1. CdPb<sub>4</sub>Te<sub>5</sub> (space group I4/m): r²SCAN a 10.17 angstrom, unit-cell parameter c 6.485 angstrom, density 7.819 g/cm3, mean nearest-neighbour distance 3.130 angstrom, mean Te–neighbor distance (6 nearest neighbors) 3.227 angstrom
2. AgYSe<sub>2</sub> (space group Pmm2): PBEsol on HSE06 bands with spin–orbit coupling isotropic average of the electron mobility at T = 300 K 52.45 cm2/V·s, orientation-averaged mobility of holes at 300 K 60.41 cm2/V·s
3. Li<sub>2</sub>H<sub>4</sub>O<sub>2</sub>BrI (space group Pmm2), -1% uniaxial strain along [001]: SevenNet-0+D3(BJ) (machine-learned potential) mean atomic volume 13.5 Å3/atom
4. Zn<sub>2</sub>MgO<sub>3</sub> (space group I4/mmm): mBJ theoretical direct gap E<sub>g</sub>,dir 4.894 eV [expt.: Zn2MgO3 (alloy, P63mc): band gap = 3.99 eV (film, optical transmission)]
5. GaY<sub>4</sub>PS<sub>2</sub> (space group P2/m): r²SCAN mean atomic volume 22.8 Å3/atom
6. PbIn<sub>2</sub>GeI<sub>4</sub>Br<sub>2</sub> (space group Cm): r²SCAN enthalpy of formation -0.72 eV atom⁻¹
7. In<sub>2</sub>Ba<sub>3</sub>As<sub>2</sub>P<sub>2</sub> (space group C2): r²SCAN density 4.991 g/cm3, mean nearest-neighbour distance 2.817 angstrom, a 14.24 angstrom, unit-cell edge length b 11.05 angstrom, unit-cell parameter c 7.217 angstrom, lattice parameter β (conventional cell) 90.20 °
8. BiMgAg (space group C2/m): PET-OMat-S (machine-learned potential) enthalpy of formation -0.07 eV atom⁻¹
9. Mo<sub>3</sub>V<sub>3</sub>N<sub>4</sub> (space group P4mm): r²SCAN density of states within about 0.2 eV of the Fermi energy 0.433 states/eV per atom
10. Cr2NiPt5 (space group I4/mmm): MACE-MPA-0 (machine-learned potential) incompressibility 237 GPa
11. Ga<sub>3</sub>PSb<sub>2</sub> (space group P3m1), +3% shear strain between [0001] and [11-20]: r²SCAN density of states within about 0.2 eV of the Fermi energy 0.030 states/eV per atom, E<sub>strain</sub> 2.522 meV/atom, shear stress 1.040 GPa
12. Sr<sub>2</sub>LiNa<sub>3</sub>O<sub>4</sub> (space group Cm), +2% biaxial strain in the (100) plane: r²SCAN (remark: without LO-TO splitting) ω<sub>max</sub>(Γ) 460 cm^-1
13. Ag<sub>2</sub>CaGe<sub>2</sub> (space group I4/mmm), on the lattice of CaNi2Ge2: PBEsol phonon-limited in-plane resistivity ρ<sub>ab</sub> at 300 K 7.942 μΩ·cm, phonon contribution to the c-axis resistivity at 300 K 5.411 μΩ·cm, total EPC strength λ 0.215, electronic mean free path ℓ at 300 K 20.15 nm
14. CdNaAgSiS<sub>4</sub> (space group I-4): MACE-MPA-0 (machine-learned potential) incompressibility 45 GPa
15. ScCsS<sub>2</sub>O<sub>8</sub> (space group P-3m1): r²SCAN mean atomic volume 17.1 Å3/atom
16. GaAl<sub>3</sub>In<sub>2</sub>As<sub>4</sub>Sb<sub>2</sub> (space group Cm): LDA excess enthalpy over a mechanical mixture of Cm InGa<sub>2</sub>As<sub>2</sub>Sb and Cm InAl<sub>2</sub>As<sub>2</sub>Sb 1.590 meV/atom
17. SnAgAuBaGe (space group C2): HSE06 (remark: doubtful: the cell and its end members may not have kept one structure) excess enthalpy over a mechanical mixture of I-4m2 BaAuAgGe<sub>2</sub> and I-4m2 BaAuAgSn<sub>2</sub> 8.174 meV/atom
18. Ti<sub>2</sub>HfBa<sub>3</sub>O<sub>9</sub> (space group P-3m1): PBEsol mean atomic volume 13.1 Å3/atom
19. Heusler ScCu2In (space group Fm-3m), -1% biaxial strain in the (001) plane: HSE06 mean atomic volume 16.3 Å3/atom [expt.: unstrained ScCu2In (Fm-3m): volume = 16.09 Å³/atom (diffraction)]
20. CaBa<sub>2</sub>F<sub>6</sub> (space group Immm): HSE06+BSE binding energy of the first direct exciton 1.250 eV, energy of the first bright exciton 7.477 eV, refractive index n at 589 nm with electron-hole interaction 1.589
21. HfSiC2 (space group P63mc): PET-MAD-S 1.6 (machine-learned potential) mean atomic volume 13.1 Å3/atom
22. WTiC (space group P31m): r²SCAN a 5.206 angstrom, unit-cell parameter c 4.790 angstrom, density 10.80 g/cm3, mean nearest-neighbour distance 2.107 angstrom
23. Ga<sub>3</sub>Mg<sub>2</sub> (space group R-3m): r²SCAN incompressibility 55 GPa
24. Ag4S3O3 (space group P1), +1% biaxial strain in the (100) plane: r²SCAN (remark: without LO-TO splitting) ω<sub>max</sub>(Γ) 518 cm^-1